ScIn2O2 (R-3m)
functional: DFT-r2SCAN
calculated E_g: 0.00 eV

orthorhombic Sc4Si3Te (Cmcm)
functional: r2SCAN+rVV10
net spin moment: 0.00 μ_B/atom

cubic AlCoMn2 (F-43m)
functional: DFT-r2SCAN
maximum atomic magnetic moment μ_max: 3.37 Bohr magnetons
magnetization: 0.46 T
abs(P(E_F)): 71 %
magnetic energy difference ΔE = E_other − E_FM (lowest-energy other order): -109 meV per magnetic atom
measured: saturation moment per atom 0.4875 μB (polycrystal, 5 K, SQUID)

triclinic Na17Li3H2(CH3)2(CN2)8 (P1)
functional: r2SCAN+rVV10
separation between the STH level and the top of the valence band: 3.10 eV
self-trapping energy E_ST of a hole: 1.67 eV

orthorhombic Cu6I13O4Rb3Y4 (Pmma)
functional: DFT-r2SCAN
B_0: 16 GPa

monoclinic Bi4CaO9 (P2/c)
functional: DFT-r2SCAN
formation enthalpy: -1.41 eV atom⁻¹

orthorhombic titanium monoboride (TiB) (Pnma)
functional: DFT-r2SCAN
formation enthalpy: -0.89 eV atom⁻¹
measured: formation enthalpy -160.2 kJ/mol (orthorhombic, 298 K)

Hf3Nb2Sb3 (C2/m)
functional: DFT-r2SCAN
calculated density: 11.02 g/cc
E_hull (compound itself excluded from the hull): 110 meV atom⁻¹
cohesive energy (E_coh): 5.36 eV atom⁻¹
electronic density of states at the Fermi level N(E_F): 0.52 per eV per atom

tetragonal BiRh2Sr5 (I4/mcm)
functional: DFT-r2SCAN
calculated density: 5.45 g/cc
E_hull (compound itself excluded from the hull): -6 meV atom⁻¹
cohesive energy (E_coh): 3.28 eV atom⁻¹
electronic density of states at the Fermi level N(E_F): 0.49 per eV per atom

monoclinic copper germanium sulfide
functional: HSEsol
formation enthalpy: -0.46 eV atom⁻¹
measured: formation enthalpy -213.7 kJ/mol (298 K, EMF)

tetragonal GaGe5Sr10 (I422)
functional: DFT-r2SCAN
magnetic energy difference ΔE = E_other − E_FM (lowest-energy other order): 16 meV per magnetic atom

triclinic CrO11Sn4 (P-1)
functional: r2SCAN+rVV10
net spin moment: 0.00 μ_B/atom

rhombohedral CuMgS3Sc (R3m)
functional: DFT-r2SCAN
net spin moment: 0.00 μ_B/atom

(10-10)-oriented hexagonal Be3HgTe4 surface (P6_3mc)
functional: DFT-r2SCAN
surface formation energy: 0.26 J/m2

Mn4CoGeB2 (I4/mcm), (001) surface, slab: large
functional: RPBE
RPBE adsorption energy of COOH: -1.17 eV
RPBE adsorption energy of HCOO: -2.00 eV
difference in adsorption energies ΔΔE_ads(COOH − HCOO) at the RPBE level: 0.83 eV

trigonal Mg5O9Zn4 (P-3m1)
functional: DFT-r2SCAN
B_0: 178 GPa